Simulation summary

We ran PBE on CdHgS₂ (P4̄m2) (biaxially strained by -2.25% in the (001) plane, cell otherwise fixed) (remark: without LO-TO splitting) and found that its ω_max(Γ) is 284 cm⁻¹. When barium nitridoborate (P2₁2₁2₁) ((001) biaxial strain, ε = +0.8%) is calculated with PBEsol, the V/N is 18.9 Å3/atom. Measurements on unstrained Ba3B2N4 (P212121) find a volume of 19.25 Å³/atom (diffraction). We ran PBE on a sheet of TiSnS4 (remark: doubtful: the gap is so narrow that the bands may be crossed or inverted) and found that its calculated Eg (direct) is 0.713 eV. When SnZnO2 (P4/nmm) is calculated with rev-vdW-DF2, the unit cell dimension a is 3.942 Å, the lattice parameter c is 8.797 Å, the mass per unit volume is 5.250 g/cc and the mean nearest-neighbor separation is 2.141 Å. When CGe₄Si₃ (P3m1) is calculated with MS2, the V/N is 19.0 Å3/atom. We ran HSE03 on wurtzite-derived beryllium silicon nitride and found that its calculated Eg (direct) is 6.392 eV. When In₂MnSnTe₄ (I4̄2m) is calculated with HSE06, the maximum atom-resolved spin moment is 4.404 Bohr magnetons. We ran SevenNet-0 (machine-learned potential) on LiN₂O₇Sc (C2) and found that its V/N is 10.2 Å3/atom. We ran PBEsol on MoSe₆W (Amm2) and found that its V/N is 29.5 Å3/atom. We ran MS2 on C₃N₃Nb₂Ti₄ (Pm) and found that its near-Fermi-level density of states (DOS, window half-width ≈ 0.4 eV) is 0.317 states/eV per atom. We ran Vashishta (force field) on zinc-blende indium(III) phosphide (F4̄3m) (biaxially strained by +1% in the (001) plane, cell otherwise fixed) (remark: without LO-TO splitting) and found that its ω_max(Γ) is 305 cm⁻¹. When unstrained InP (zincblende, F-43m) is measured, the highest zone-centre phonon is 308.2 cm⁻¹ (4.2 K, quoted from earlier work). When Cs2Au2Br5F (Fmm2) is calculated with PBEsol, the CBM effective mass is 0.40 m_0. When cubic tungsten(VI) oxide is calculated with AM05, the bulk modulus is 246 GPa. Experimentally, WO3 (P21/c) has a bulk modulus of 27 GPa. When CdPbSeTe (R3m) is calculated with PET-MAD-S 1.6 (machine-learned potential), the V/N is 28.7 Å3/atom. When C₃W₄ (R3̄m) (fixed Nb₄C₃ cell) is calculated with PBEsol, the near-Fermi-level density of states (DOS, window half-width ≈ 0.2 eV) is 0.630 states/eV per atom. We ran PBEsol on CeIn₃RhZn₂ (P4̄m2) (fixed CeRhCd₂In₃ cell) and found that its near-Fermi-level density of states (DOS, window half-width ≈ 0.2 eV) is 1.242 states/eV per atom, its electron spin polarization in an energy window around EF is 58.47 % and its maximum atom-resolved spin moment is 0.638 Bohr magnetons.